- Co3Pd3Sb2 in P4mm, tetragonal: PBEsol density 10.92 g/cm³, mean distance to the nearest neighbour 2.618 Å, lattice constant a 3.846 Å, lattice constant c 7.604 Å, mean distance from the Pd site to its 12 nearest neighbours 2.770 Å
- CuPt-ordered InGaAs2 in R3m, rhombohedral, +4.5% biaxial strain parallel to (0001): HSEsol (remark: doubtful: the step to a band edge, which was taken from another method's bands, may not hold here) computed band gap 0.31 eV; vs experiment: Ga0.5In0.5As (alloy, F-43m): band gap 0.72 eV (polycrystal, 300 K, direct, n = 5e16 to 2.5e18 cm-3, photoconductivity)
- Sr2GaTaO6 in Fm-3m, cubic, +2% biaxial strain parallel to (110): PET-OMat-S (machine-learned potential) (remark: without LO-TO splitting) highest zone-center phonon 805 cm⁻¹
- GeSi2N4 in P2_1/m, monoclinic, (001) biaxial strain, ε_∥ = +2%, ε_⊥ = 0: LDA (remark: doubtful) energy relative to the unstrained cell 14.07 meV/atom
- β-Cu2P2O7, external pressure of 6 GPa: PBEsol volume 10.4 Å³ per atom; vs experiment: Cu2P2O7 (C2/m) at ambient pressure: volume 10.91 Å³/atom (diffraction)
- Nb2W2S7Se in Pm, monoclinic, uniaxial strain ∥ [100]: -2.4%: PBE+D3(BJ) lattice constant a 5.491 Å, lattice constant b 3.259 Å, lattice constant c 12.08 Å, density 6.583 g/cm³, mean distance to the nearest neighbour 2.423 Å, shortest distance from Se to its first shell of neighbours 2.528 Å
- GaAlB2N4 in Amm2, orthorhombic: SevenNet-l3i5+D3(BJ) (machine-learned potential) elastic Debye temperature 983.1 K
- Al4P3As in Amm2, orthorhombic, at the lattice parameters of Ga4P3As: PBE lowest optical phonon at the zone centre (negative if imaginary) 86.82 cm⁻¹, mean electronic relative permittivity 8.437, long-wavelength refractive index (mean over directions) 2.905
- SnZrO3 in Pm-3m: PET-OMAD-S (machine-learned potential) bulk modulus 164 GPa
- Sn5Ge6Si3 in R3m, rhombohedral, -1.5% biaxial strain parallel to (0001): PET-OMat-S+D3(BJ) (machine-learned potential) energy relative to the unstrained cell 4.495 meV/atom, mean in-plane stress, positive in tension -1.862 GPa
- Mg4CdCoO6 in P-3m1: PET-OMat-S (machine-learned potential) volume 10.3 Å³ per atom
- TiPtS4 in P2/m, monoclinic: PBE+D3(BJ) (remark: without LO-TO splitting) highest zone-center phonon 342 cm⁻¹
- Rb4ZnHgCl8 in Pm, monoclinic: PBEsol (remark: doubtful) hole mass (harmonic mean over directions) 1.309 m_e
- WGeSi2O8 in Pmmm: r2SCAN density of states within about 0.4 eV of the Fermi level 0.200 states/eV per atom
- HfNbC2 in Pmmn: PBE lattice constant a 3.218 Å, lattice constant b 4.564 Å, lattice constant c 6.456 Å, density 10.35 g/cm³, mean distance to the nearest neighbour 2.262 Å
- CrCS in Pmn2_1, orthorhombic: LDA volume 10.6 Å³ per atom
- RuIrO4 in Cmmm, orthorhombic: PBEsol (remark: without LO-TO splitting) highest zone-center phonon 722 cm⁻¹
- Hg2SSe in P3m1, trigonal: PBE volume 28.9 Å³ per atom
- GeC3O8 in C2, +1.5% biaxial strain in the (001) plane: optB88-vdW hole mass (harmonic mean over directions) 2.044 m_e
- LiNiP2O7 in C2, monoclinic, +1.6% biaxial strain parallel to (100): r2SCAN volume 10.2 Å³ per atom
- GeSSe in P3m1, trigonal: PET-MAD-S 1.6+D3(BJ) (machine-learned potential) (remark: without LO-TO splitting) highest zone-center phonon 364 cm⁻¹
- P in Cmce, orthorhombic, external pressure of 0.5 GPa: PBE+D3(BJ) computed band gap 0.00 eV; vs experiment: P (orthorhombic black phosphorus (A17), Cmce) at ambient pressure: band gap 0.35 eV
- InS, sheet, -1.5% uniaxial strain in its plane, at right angles to a shortest lattice vector: PBE+SOC electron effective mass 0.25 electron masses
- ReRu in R-3m: PBE volume 14.4 Å³ per atom
- CsInBrF2 in Imm2: PBEsol+D3(BJ) (remark: doubtful) electron effective mass 0.61 electron masses
- ReNiP in Pnma, on the lattice of MnNiP: PBE mean distance to the nearest neighbour 2.266 Å, mean distance from the Re site to its 13 nearest neighbours 2.647 Å
- Ni4AuCuSn2 in Amm2, orthorhombic, uniaxial strain ∥ [100]: +0.5%: PBEsol density of states within about 0.2 eV of the Fermi level 0.585 states/eV per atom, energy relative to the unstrained cell 0.127 meV/atom, uniaxial stress, positive in tension 0.644 GPa
- SnSiC2 in P63mc, -2.4% biaxial strain in the (0001) plane, other dimensions held: PET-OMAD-S+D3(BJ) (machine-learned potential) (remark: without LO-TO splitting) highest zone-center phonon 923 cm⁻¹
- CrFePtNi in P4mm, tetragonal: PBE volume 12.6 Å³ per atom
- TiSi in Cmmm, orthorhombic: PET-OMAD-S (machine-learned potential) volume 14.1 Å³ per atom
- SiGe in Cm, monoclinic, uniaxial strain ∥ [100]: +3%: HSE06@PBE (remark: doubtful: the step to a band edge, which was taken from another method's bands, may not hold here) computed band gap 0.65 eV; vs experiment: Si0.5Ge0.5 (alloy, amorphous): optical gap 1.43 eV (film, hydrogenated a-Si,Ge:H, about 50 at.% Ge, magnetron sputtered, Tauc plot)
- WC-type CrC in P-6m2, hexagonal, -3% biaxial strain parallel to (0001): PBEsol lowest optical phonon at the zone centre (negative if imaginary) 622.9 cm⁻¹